According to MACE-MPA-0 (machine-learned potential), LaKSiS4 [P21/m, monoclinic] (uniaxial strain ∥ [100]: -0.5%) has a volume of 26.8 Å³/atom. At the GGA-PBEsol level, Co3Rh3MoTi [P4mm, tetragonal] (+1.6% isotropic strain within the (001) plane) shows a volume of 12.7 Å³/atom. At the LDA level, rock salt InP shows a volume of 20.3 Å³/atom. As measured, InP (F-43m) has a volume of 25.27 Å³/atom (diffraction). According to r²SCAN, L10 FeNi [P4/mmm, tetragonal] has a volume of 11.1 Å³/atom. When it is measured, the volume is 11.49 Å³/atom (diffraction). At the GFN1-xTB (tight binding) level, Ge3C [P3m1] (-0.8% uniaxial strain along [11-20]) shows a volume of 18.3 Å³/atom. According to GGA-PBEsol, MnP-type NiGe (-1.2% isotropic strain within the (001) plane) has a volume of 13.0 Å³/atom. Experimentally, unstrained NiGe (Pnma) has a volume of 13.40 Å³/atom (diffraction). According to SevenNet-l3i5+D3(BJ) (machine-learned potential), ordered WS0.5Se1.5 [P-3m1, trigonal] (ordered P-3m1 structure with 5% unlike-atom pairs) has a volume of 19.4 Å³/atom. At the SevenNet-0 (machine-learned potential) level, Zn2MgO3 [P-3m1, trigonal] (+3% isotropic strain within the (0001) plane) shows a volume of 10.4 Å³/atom. At the GGA-PBE level, ordered Zr0.5Ti0.5S2 [P4/nbm, tetragonal] shows a volume of 19.8 Å³/atom. According to r²SCAN, Ti2SrB2O7 [R32, rhombohedral] has a volume of 15.8 Å³/atom. At the r²SCAN level, TiCs4GeCl12 [R-3m, rhombohedral] shows a volume of 30.7 Å³/atom. According to r²SCAN, NiPt3Ti4Ge4 [R3m, rhombohedral] (+3% isotropic strain within the (0001) plane) has a volume of 17.6 Å³/atom. At the GGA-PBEsol level, MnFe3 [P4/mmm] (+2% biaxial strain in the (100) plane) shows a volume of 10.9 Å³/atom. According to RPBE, In2GaAlO6 [R3] (+2% biaxial strain in the (0001) plane) has a volume of 11.8 Å³/atom. At the LDA+U level, CuAuNa2O4 [Amm2, orthorhombic] shows a volume of 13.2 Å³/atom. According to GGA-PBEsol, Sn2CGe [P3m1] has a volume of 21.7 Å³/atom. At the MACE-MPA-0 (machine-learned potential) level, anti-ThCr2Si2-type BiEr2O2 (at a pressure of 12 GPa) shows a volume of 17.9 Å³/atom. At the PET-OMat-S (machine-learned potential) level, FePd [Pm-3m] (at 1.5 GPa) (remark: not the ground state) shows a volume of 14.0 Å³/atom. At the GGA-PBE level, Hf4NiAs [P4/mcc] shows a volume of 18.7 Å³/atom. At the PBE+D3 level, Se [C2/m, monoclinic] shows a volume of 22.5 Å³/atom. Experimentally, Se (P21/c) has a volume of 30.28 Å³/atom (diffraction). At the r²SCAN level, ThBi2 [P4/nmm] (at 1 GPa) shows a volume of 31.8 Å³/atom. As measured, ThBi2 (P4/nmm) at ambient pressure has a volume of 31.27 Å³/atom (diffraction). According to GGA-PBE, Al3Ag [C2/m, monoclinic] has a volume of 16.9 Å³/atom. According to GGA-PBE, L12 SnPt3 [Pm-3m, cubic] (at a pressure of 2 GPa) has a volume of 16.6 Å³/atom. In experiments on SnPt3 (Pm-3m) at ambient pressure, the volume is 16.00 Å³/atom (diffraction). At the LDA level, ordered ZnSe0.5Te0.5 [P3m1, trigonal] shows a volume of 24.6 Å³/atom. According to GGA-PBEsol, ordered Ge0.75Si0.25 [P-6m2, hexagonal] (uniaxial strain ∥ [0001]: -1%) has a volume of 22.0 Å³/atom. According to GGA-PBE, Cd5Sn [R32] (+1% biaxial strain in the (0001) plane) has a volume of 24.0 Å³/atom. At the MACE-MPA-0 (machine-learned potential) level, ordered Mg0.5Zn0.5Se0.25Te0.75 [Fmm2, orthorhombic] (uniaxial strain ∥ [100]: -1%) shows a volume of 30.2 Å³/atom. At the PET-MAD-S 1.6 (machine-learned potential) level, Zr4GeSb7 [Pm, monoclinic] (+1.6% isotropic strain within the (001) plane) shows a volume of 24.1 Å³/atom. At the LDA level, In [R-3m, rhombohedral] shows a volume of 25.2 Å³/atom. In the lab, In (I4/mmm) shows a volume of 25.49 Å³/atom (diffraction). At the GGA-PBEsol level, HgAc4LiGe2 [R-3m, rhombohedral] shows a volume of 29.5 Å³/atom. According to GFN1-xTB (tight binding), ReMo3S8 [P-6m2, hexagonal] (at a pressure of 1.5 GPa) (remark: doubtful: it relaxed to a cell whose proportions differ from the given one's by over 8%) has a volume of 17.3 Å³/atom. According to PBEsol+D3, S [P3221, trigonal] (-0.75% isotropic strain within the (0001) plane) has a volume of 21.3 Å³/atom. Experimentally, unstrained S (Fddd) has a volume of 25.32 Å³/atom (diffraction).